Simulation summary

When α-silicon nitride (space group P31c) (-0.5% biaxial strain in the (11-20) plane) is calculated with PBEsol, the mean electron effective mass is 0.68 m_e. As measured, Si3N4 (amorphous) has an electron mass of 0.5 m_e (film, approximate value).
We ran vdW-DF-C09 on β-AgLi (space group Pm-3m) (-1% uniaxial strain along [110]) and found that its volume is 15 Å³/atom. In experiments on unstrained AgLi (Pm-3m), the volume is 15.90 Å³/atom (diffraction).
When Al2GaAs3 (space group Imm2) is calculated with PBEsol, the lowest optical phonon at the zone centre (negative if imaginary) is 80.13 cm⁻¹, the mean electronic relative permittivity is 10.74 and the long-wavelength refractive index (mean over directions) is 3.278.
When SrCs3 (space group Pm-3m) is calculated with r²SCAN, the density of states within about 0.2 eV of the Fermi level is 1.211 states/eV per atom, the mean Fermi velocity is 3.427 10⁵ m/s, the shear modulus (Hill average) is 1.17 GPa, the Young's modulus (Hill average) is 3.09 GPa, the elastic constant C11 is 3.41 GPa and the elastic constant C12 is 2.66 GPa.
When AlSc2Y3N6 (space group Cm) (+0.8% biaxial strain in the (100) plane) is calculated with MACE-MPA-0 (machine-learned potential), the energy relative to the unstrained cell is 1.815 meV/atom and the mean in-plane stress, positive in tension is 2.778 GPa.
When NiCoC2 (space group P4/mmm) (on the lattice of CoNiB2) is calculated with LDA, the net magnetic moment is 0.2 μB/atom.
We ran PBE on GaAg2Ba (space group R-3m) and found that its density of states within about 0.2 eV of the Fermi level is 0.554 states/eV per atom.
When niobium iron antimonide half-Heusler (+2.25% shear strain between [001] and [110]) is calculated with GW (G₀W₀@PBE), the theoretical smallest direct gap is 0.817 eV.
When In2YN3 (space group P-3m1) is calculated with r²SCAN (remark: doubtful), the hole mass (harmonic mean over directions) is 0.642 m_e.
We ran revPBE on high-temperature cubic SnNi3 and found that its density of states within about 0.2 eV of the Fermi level is 0.747 states/eV per atom and its mean Fermi velocity is 4.466 10⁵ m/s.
When a two-dimensional structure of MoSTe (-2% uniaxial strain along a shortest lattice vector) is calculated with PBEsol (remark: doubtful), the electron affinity is 4.8 eV.
When WC (tungsten carbide) (space group P63mc) is calculated with r²SCAN, the formation energy is 0.4 eV/atom. Measurements on WC (α, P-6m2) find a formation enthalpy of -9.67 kcal/mol (298.15 K).
When CaBaF2Cl2 (space group P4mm) is calculated with SevenNet-0 (machine-learned potential), the formation energy is -3.2 eV/atom.
We ran RPBE on Bi4CdZnO12 (space group Pm) (+1.6% biaxial strain in the (100) plane) (remark: doubtful: the gap is so narrow that the bands may be crossed or inverted) and found that its theoretical smallest direct gap is 0.044 eV.
We ran PET-OMat-S (machine-learned potential) on Mo6NdTe8 (space group R-3) (remark: without LO-TO splitting) and found that its highest zone-center phonon frequency is 276 cm-1.
We ran PBEsol on Mo3W2 (space group Fmmm) and found that its volume is 15 Å³/atom.